DFT results

1. wurtzite CdS, (10-10) facet, t_film = 3.6 Å: PBE (remark: doubtful: it includes the strain energy of another functional's geometry) γ_surf 0.24 J m-2
2. face-centered cubic Ni, (111) facet, t_film = 9.9 Å: MEAM (force field) γ_surf 1.60 J m-2; vs measured: Ni (Fm-3m): mean surface energy = 1.81 J/m² (solid-vapor, at the melting point)
3. ThAu2Al2 (space group No. 67), Ag_Au (5-fold site), substituted fraction x = 1/12: r2SCAN a-axis lattice constant 6.213 Å, unit-cell parameter b 6.228 Å, unit cell dimension c 10.42 Å, mean dopant-site bond length (CN = 5) 2.581 Å, ΔV_atom/V_atom 0.190 %
4. rock-salt NbC (space group No. 225): PBE volume per atom 11.3 Å3/atom; vs measured: volume = 11.16 Å³/atom (diffraction)